Calculated properties

La3 Nb2 O14 Y3 (Pm) by SevenNet-0 (machine-learned potential) -> volume 14.4 Å³/atom
Mg2 Pd1 Zn1(110) surface (Fm-3m), 4.6-Å-thick slab by rev-vdW-DF2 (remark: doubtful: it includes the strain energy of another functional's geometry) -> surface formation energy 0.96 J/m²
Sb2 Se2 Te1 (R3m), 2D form, layer count 1 by PET-MAD-S 1.6+D3(BJ) (machine-learned potential) -> formation enthalpy -0.18 eV atom⁻¹
As1 Ga1 In1 Sb1(11-20) surface (P3m1), 6.5-Å-thick slab by PBE -> conduction band minimum below the vacuum level 4.45 eV
Pb2Pd3As (R-3m), neutral Pb-on-Pd antisite, 24-atom cell by PBE -> average outward displacement of the defect's nearest neighbors 0.110 Å, maximum host-atom displacement 0.226 Å
Ga1 S3 Sb3 Se1 Te2 (Cm), 2D form, layer count 1 by r2SCAN+D3(BJ) (remark: doubtful) -> conduction band minimum below the vacuum level 5.05 eV
thortveitite-type Mn₂V₂O₇, neutral oxygen-site vacancy (v(O)) (2-fold site), calculated in a cell of 33 atoms by PBEsol -> total magnetization of the cell 32 Bohr magnetons, largest local spin magnetic moment μ_spin 4.589 Bohr magnetons
Ga2 S1 Se1, 2D form by HSE06 -> calculated VBM–CBM gap 3.26 eV
Al2 Au1 Cu1(100) surface (P2₁/m), 12.4-Å-thick slab by PBEsol -> workfunction 4.48 eV
In5P4Sb (R3m), (11-20) surface, 4.2 Å film by PET-OMAD-S+D3(BJ) (machine-learned potential) -> surface formation energy 0.73 J/m²
MgCdS2 (P3m1) by r²SCAN -> unit-cell edge length a 4.091 Å, length of lattice vector c 6.627 Å, ρ_calc 3.473 g/cm³, average nearest-neighbor distance 2.474 Å, shortest interatomic distance 2.449 Å
Ag2 Br1 Cl2 Li1(11-20) surface (P3m1), 3.8-Å-thick slab by PBEsol -> VBM depth below vacuum 6.26 eV
Hf1 Pt1 S2 Se2 (Pm), 2D form, layer count 1 by HSE06@PBE (remark: doubtful) -> conduction band minimum below the vacuum level 4.98 eV
bcc Nb(111) surface, 6.6-Å-thick slab by PET-OMat-S (machine-learned potential) -> surface formation energy 2.30 J/m²; vs experiment: Nb (Im-3m): mean surface energy = 2.1 J/m² (high temperature, near melting point)
lanarkite-type Pb₂MoO₅ by PBE -> orientationally averaged effective hole mass (harmonic average) 2.425 m₀
Al1 In1 O1 S2 (C2) by MACE-MPA-0 (machine-learned potential) -> G_VRH 22.95 GPa, E_Hill 61.97 GPa, highest Gamma-point phonon wavenumber of the calculated cell 583.8 cm-1, energy of mixing ΔE_mix (reference states: InAlO₃ and InAlS₃, both in space group R32) 104.0 meV/atom, polycrystalline Poisson's ratio ν (Hill average) 0.350, longitudinal acoustic velocity (polycrystalline average) 4.845 km/s
alpha′-CoFe(110) surface, 10.0-Å-thick slab by PBE -> surface formation energy 2.29 J/m²
Si3Ge (Cc) by LDA -> volume 18.5 Å³/atom
B2 La3 N3 Ni2(100) surface (I4/mmm), 5.6-Å-thick slab by PBE -> workfunction 2.68 eV
4H-SnS₂ (P6₃mc), 2D form, 4L by PBE+D3 -> calculated min. direct gap 1.543 eV; vs experiment: bulk SnS2 (P-3m1): smallest direct gap = 2.88 eV (optical measurement)
Cd1 Mg4 O5(010) surface (Immm), 8.8-Å-thick slab by PBE -> average nearest-neighbor distance 2.143 Å, film thickness measured between the outermost atomic centers 6.992 Å, shortest interatomic distance 2.084 Å
InScN2 (P3m1), neutral In-on-Sc antisite, 36-atom cell, from the pure elements by SevenNet-l3i5 (machine-learned potential) -> E_f 3.48 eV
Hf1 N2 Zr1 (P-6m2), neutral hafnium-site vacancy (V(Hf)), 36-atom supercell, referenced to the pure elements by PBE -> E_f 3.73 eV
TaSiC2 (P63mc), neutral Si interstitial, 32-atom cell, from the pure elements by PET-MAD-S 1.6 (machine-learned potential) -> E_f 4.14 eV